| crystal | symmetry | case | theory | remark | calculated band gap [eV] | expt. |
|---|---|---|---|---|---|---|
| L12 Ni3In | - | +2.4% strain along [001], no Poisson relaxation | r2SCAN | - | 0.00 | unstrained Ni3In (P63/mmc): band gap = 0 eV (a metal, no gap) |
| WPd2Ag | P4/mmm, no. 123 | +0.75% biaxial strain parallel to (001) | HSE06 | - | 0.00 | - |
| ordered Sc2Mo0.5W0.5N4 | F222, no. 22 | - | HSE06 | - | 1.64 | - |
| ordered Ga2Si0.5Ge0.5Se | I-4, no. 82 | - | HISS | - | 1.96 | - |
| Ti3WPt2 | P4/mmm | - | WC | - | 0.00 | - |
| Y3CuSnS7 | P63 | +1% biaxial strain in the (0001) plane | HSE06 | - | 2.65 | - |
| half-Heusler ScAuPb | - | - | LDA | doubtful: the gap is so narrow that the bands may be crossed or inverted | 0.10 | - |
| MoSiGe | P3212, no. 153 | - | HISS | - | 0.63 | - |
| ordered Cs0.5Rb0.5Ga0.5In0.5O2 | P2/m, no. 10 | - | mTASK | - | 3.93 | - |
| ScBiS3 | P21/m, no. 11 | - | HSE06 | - | 1.91 | - |
| Li5AuCu4 | Cmmm, no. 65 | - | revTPSS | - | 0.00 | - |
| ordered Cd0.75Hg0.25S0.25Se0.75 | Pm, no. 6 | - | HISS | - | 1.57 | - |
| VSi | Pnma, no. 62 | in the TiSi lattice | r²SCAN+rVV10 | - | 0.00 | - |
| SnPtS3Se | Cm, no. 8 | +3% axial strain in the [001] direction | DD-PBE0 | - | 1.00 | - |
| ordered TiIn0.2Al0.8 | P4/mmm, no. 123 | - | PBEsol | - | 0.00 | - |
| CsAuTeSe2 | C2/c, no. 15 | - | DD-r²SCANH | - | 2.16 | - |
| KInO2 | P63/mmc, no. 194 | - | r²SCAN+D4 | - | 2.89 | - |
| Mo3Nb3Pt2 | R32, no. 155 | - | BLYP | - | 0.00 | - |
| Pb2AlTaO6 | Fm-3m, no. 225 | -1% biaxial strain parallel to (001) | HSE06 | - | 3.68 | - |
| BaPt2In | R-3m, no. 166 | - | PBEsol | - | 0.00 | - |
| LiHfRhPb | F-43m, no. 216 | - | r2SCAN | - | 1.35 | - |
| Y4N3 | I4/mmm, no. 139 | - | r2SCAN | - | 0.00 | - |
| ordered Cs0.5Rb0.5AlS2 | C2, no. 5 | - | HSE06 | - | 4.43 | - |
| Sr2PtI | P21/m, no. 11 | - | HSE06 | - | 0.00 | - |
| VWRhAu | Pmmm, no. 47 | - | HSE12 | - | 0.00 | - |
| BaLu2O3 | P-3m1, no. 164 | - | AM05 | - | 0.00 | - |
| ZrTi2Pt3Si3 | P3m1, no. 156 | - | SCAN+rVV10 | - | 1.32 | - |
| In5GaN6 | P31m, no. 157 | - | revTPSS | - | 0.00 | - |
| Sn3Te2Se | R32, no. 155 | - | LDA | - | 0.00 | - |
| HfZr2Co3Zn3In3 | Imm2, no. 44 | - | vdW-DF-cx | - | 0.00 | - |
| Ca2MoO5 | C2 | at 6 GPa | SCAN | - | 3.36 | - |
| TaGa2Al3 | P-4m2, no. 115 | - | vdW-DF-cx | - | 0.00 | - |